DFT results

Compound & Space group & System & Theory & Result & lab value \\
\hline
NiAl2 & P-3m1 & - & rVV10 & DOS within ~0.2 eV of EF 0.424 states/eV per atom; Fermi velocity averaged over the Fermi surface 5.731 10⁵ m/s & - \\
Co2NiAg & Pmm2 & - & DFT (PBE) & net magnetization 0.99 μ_B/atom & - \\
CsCd4As3 & P4/mmm & - & PET-MAD-S 1.6 (machine-learned potential) & volume 28.0 A^3/atom & volume 27.29 Å³/atom (200 K, diffraction) \\
33R-SiC & R3m & +1.6% uniaxial strain along [0001] & Tersoff (force field) & volume 10.2 A^3/atom & unstrained SiC (P3m1): volume 10.34 Å³/atom (diffraction) \\